Simulation summary

Within DFT (PBE), FeB-type TiSi(100) surface (space group No. 62) (film thickness 13.1 Å) is found to have a density of electronic states g(E) within roughly 0.2 eV on either side of the Fermi level of 0.551 states/eV per atom.
Within r2SCAN meta-GGA, orthorhombic Al2GaAs3(001) surface (space group No. 71) (film thickness 22.4 Å) (remark: doubtful: it includes the strain energy of another functional's geometry) is found to have a surface energy γ of 0.76 J/m^2.
A Bi atom occupying a Sn lattice site (BiSn) (next to 6 S) in monoclinic Sn3TiS7Se (space group No. 8) (1 out of 6) was studied in SevenNet-l3i5 (machine-learned potential), where its energy of substitution equals 0.79 eV.
The (11-20) surface of CdHgS2 (space group R3m) (6.3 Å film) was studied in PET-OMat-S (machine-learned potential), where its surface energy γ equals 0.29 J/m^2.
wurtzite CdSe(11-20) surface (film thickness 10.8 Å) was studied in PET-OMAD-S (machine-learned potential), where its surface energy γ equals 0.30 J/m^2.
Within DFT (PBEsol), a neutral S monovacancy (VS) in rhombohedral SnPbSTe (space group No. 160) (28-atom supercell, referenced to the pure elements) (remark: doubtful: it includes the strain energy of another functional's geometry) is found to have an E_f of 2.46 eV.
Within r2SCAN meta-GGA, monoclinic ordered MgIn0.5Al1.5O4 (space group No. 8) is found to have an electron band mass of 0.35 m_0.
The (100) surface of Si3CGe2 (space group I-4m2) (7.2 Å film) was studied in DFT (PBEsol), where its density of electronic states g(E) within roughly 0.2 eV on either side of the Fermi level equals 0.245 states/eV per atom.
Within DFT-LDA, monoclinic PtCoGeSi(100) surface (space group No. 4) (film thickness 14.3 Å) (remark: doubtful: it includes the strain energy of another functional's geometry) is found to have a surface energy γ of 1.14 J/m^2.
Pb substituting for Bi in half-Heusler YNiBi (space group F-43m) (1 in 8) was studied in DFT (PBEsol), where its energy of substitution equals 0.73 eV.
Within DFT (PBEsol), a Nb atom occupying a Ti lattice site (NbTi) in monoclinic PdTiSi2 (space group No. 11) (doped with 12.5% niobium) is found to have a unit-cell parameter a of 4.864 Å, a lattice parameter b of 3.516 Å, a lattice parameter c of 6.893 Å, a ⟨d⟩ from the doped site to its 7 NNs of 2.643 Å and a relative change in mean atomic volume of 0.174 %.
Within r2SCAN meta-GGA, monoclinic TaInO4 is found to have an average distance d_avg from In to the 6 nearest atoms of 2.173 Å.
orthorhombic W2Al(001) surface (space group No. 69) (film thickness 13.1 Å) was studied in PET-OMAD-S (machine-learned potential), where its surface energy γ equals 3.90 J/m^2.
orthorhombic Co2C (with +3.6% equibiaxial strain applied parallel to (001)) was studied in DFT (PBE) (remark: doubtful), where its density of electronic states g(E) within roughly 0.4 eV on either side of the Fermi level equals 1.059 states/eV per atom.
Within HSE06@PBE, an isolated sheet of 2H-MoTe2 (space group No. 194) (2-layer-thick film) is found to have an electron affinity (EA) of 3.54 eV. As measured, MoTe2 (P63/mmc) has an electron affinity of 4.14 eV (film, 5.6 nm, UPS valence edge combined with the Tauc gap).
Within DFT (PBEsol), a neutral Sn monovacancy (VSn) (site 3 of 3) in orthorhombic ordered Sn0.75Ge0.25O2 (space group No. 47) (24-atom supercell) is found to have an average outward breathing displacement of the defect's nearest neighbours of 0.024 Å and a displacement d_max of the most displaced host atom of 0.051 Å.
Within HSE06 hybrid DFT, orthorhombic MgHg2STe2(100) surface (space group No. 44) (film thickness 4.5 Å) is found to have an IP of 5.72 eV.
Within PBE+D3, orthorhombic PbCsBr3(010) surface (film thickness 4.5 Å) is found to have an IP of 6.26 eV. Experimentally, PbCsBr3 (perovskite, Pnma) has an ionisation energy of 5.5 eV (film, ultraviolet photoelectron spectroscopy).
Nb substituting for Mo in ReMoO6 (space group P4mm) (1 in 4) was studied in DFT (PBE), where its unit-cell parameter a equals 5.340 Å, its lattice parameter c equals 3.942 Å, its ⟨d⟩ from the doped site to its 6 NNs equals 1.996 Å and its relative change in mean atomic volume equals 2.058 %.
orthorhombic SnS(010) surface (space group No. 62) (film thickness 8.0 Å) was studied in DFT (PBE), where its surface energy γ equals 0.36 J/m^2.
Within MS2, neutral antisite Mg on the Sn sublattice (MgSn) in rhombohedral SnMgN2 (space group No. 160) (28-atom supercell) is found to have a net spin magnetization integrated over the cell of 2 μ_B and a maximum atom-resolved spin moment of 0.779 μ_B.
The (10-10) surface of LiCl (space group P63mc) (3.4 Å film) was studied in DFT (PBE), where its computed bandgap energy equals 6.00 eV. Experiment gives bulk LiCl (NaCl structure, Fm-3m) a band gap of 9.4 eV.
A P atom occupying a S lattice site (PS) (site 3 of 3) in monoclinic ordered MoS1.5Se0.5 (space group No. 11) (doped with 16.7% phosphorus) was studied in DFT-LDA, where its computed highest occupied to lowest unoccupied eigenvalue gap equals 0.000 eV.
Within DFT (PBEsol), Sc substituting for Ti in α-Ti (space group P63/mmc) (1 in 36) is found to have a density of electronic states g(E) within roughly 0.4 eV on either side of the Fermi level of 1.276 states/eV per atom.
trigonal ordered PtSeTe0.75S0.25 (space group No. 156) was studied in PBE+D3(BJ), where its E_f equals -0.38 eV/atom.
Within r2SCAN meta-GGA, Al2InGaTe3Se (space group Immm) is found to have a cell volume per atom of 25.2 Å³/atom.
cubic GeSb(001) surface (space group No. 225) (film thickness 14.3 Å) was studied in optB88-vdW, where its E_vac − EF equals 4.48 eV.
Neutral antisite Si on the Ge sublattice (SiGe) in hexagonal ordered Ge1.5Si1.5N4 (space group No. 174) (28-atom supercell) was studied in mBJ, where its computed max. energy gap near EF equals 4.520 eV and its computed highest occupied to lowest unoccupied eigenvalue gap equals 4.520 eV.
Within r2SCAN meta-GGA, orthorhombic CrB is found to have a density of electronic states g(E) within roughly 0.4 eV on either side of the Fermi level of 0.620 states/eV per atom.
Within DFT (PBE), the (10-10) surface of TaNb5N6 (space group P-62m) (13.3 Å film) is found to have a surface energy γ of 2.85 J/m^2.
The (100) surface of Ag2NiSn (space group Pmn21) (9.1 Å film) was studied in DFT (PBEsol), where its ⟨dNN⟩ equals 2.690 Å, its height difference between the highest and lowest nuclei in the film equals 7.115 Å and its min. internuclear distance equals 2.562 Å.
Within HSE06 hybrid DFT, a Se atom occupying a S lattice site (SeS) in a sheet of SnS2 (1 out of 24) is found to have an electron affinity (EA) of 4.91 eV.